Computed values

[DFT-HSE06] Cs4Mg3F10 [Cmce]: calculated least direct gap = 8.57 eV
[r2SCAN+U+rVV10] Bi2Ni2O5 [P21212]: calculated least direct gap = 1.73 eV
[r2SCANh] NiLuO₂ [P2₁/m, monoclinic]: calculated least direct gap = 2.19 eV, density = 7.74 g/cm³, energy above competing phases = 202 meV/atom
[DFT-HSE06] Cd₅TeSe₄ [Imm2, orthorhombic]: calculated least direct gap = 1.25 eV, calculated band gap with spin-orbit coupling = 1.13 eV; vs experimental value: CdSe0.8Te0.2 (alloy, P63mc): band gap 1.56 eV (film, optical absorption)
[r2SCAN+rVV10] SnSc₂Se₅ [C2/m, monoclinic]: calculated least direct gap = 0.58 eV
[PBE0] alpha-boron trioxide [P3₁21, trigonal]: calculated least direct gap = 9.44 eV, density = 2.44 g/cm³; vs experimental value: density 2.56 g/cm³ (B2O3-I (hexagonal))
[DFT-HSE06] OsNaSiO₅ [C2/c, monoclinic]: calculated least direct gap = 2.44 eV, density = 5.76 g/cm³, energy above competing phases = -18 meV/atom
[r2SCANh] W₂Cr₂InO₃F₉ [R32, rhombohedral]: calculated least direct gap = 2.63 eV, density = 5.90 g/cm³, energy above competing phases = 324 meV/atom
[r2SCANh] GaBAs₂ [I-42d, tetragonal]: calculated least direct gap = 1.70 eV, density = 5.43 g/cm³, energy above competing phases = 113 meV/atom
[DFT-HSE06] CoCa₃O₄ [Pmmm, orthorhombic]: calculated least direct gap = 2.88 eV
[DFT-HSE06] BFO [R-3, rhombohedral]: calculated least direct gap = 4.12 eV, density = 6.27 g/cm³, energy above competing phases = 125 meV/atom; vs experimental value: BiFeO3 (R3c): density 8.31 g/cm³ (polycrystal, pycnometer)
[r2SCAN+rVV10] SnZrSiO₆ [Imma, orthorhombic]: calculated least direct gap = 4.01 eV
[DFT-HSE06] MnCrK₂H₇ [Pca2₁, orthorhombic]: calculated least direct gap = 2.50 eV
[DFT-HSE06] Fe₂Mg₂O₅ [P-3m1, trigonal]: calculated least direct gap = 3.10 eV
[B3LYP] TaNSe [Pmmn]: calculated least direct gap = 1.18 eV, calculated band gap with spin-orbit coupling = 1.20 eV, density = 4.86 g/cm³, energy above competing phases = -34 meV/atom
[DFT-HSE06] elpasolite-type AlNaRb₂F₆: calculated least direct gap = 9.46 eV
[DFT-HSE06] Be₂Cu₃O₅ [P4₂/mmc, tetragonal]: calculated least direct gap = 3.00 eV, density = 5.26 g/cm³
[DFT-r2SCAN] Cs2SrSnI6 [P21/c]: calculated least direct gap = 1.53 eV
[DFT-HSE06] KMnO4 [Pnma]: calculated least direct gap = 3.29 eV
[DFT-HSE06] Sb₂B₃N₃TeI [R32, rhombohedral]: calculated least direct gap = 1.23 eV, calculated band gap with spin-orbit coupling = 0.88 eV
[DFT-HSE06] MoZnN₂ [R3m, rhombohedral]: calculated least direct gap = 2.46 eV
[DFT-HSE06] FeTiTe [F-43m]: calculated least direct gap = 2.63 eV
[DFT-HSE06] Mn2VO5 [C2/c]: calculated least direct gap = 2.72 eV, density = 4.10 g/cm³, energy above competing phases = 29 meV/atom
[r2SCAN+U] Co₃F₁₀ [P2₁, monoclinic]: calculated least direct gap = 1.22 eV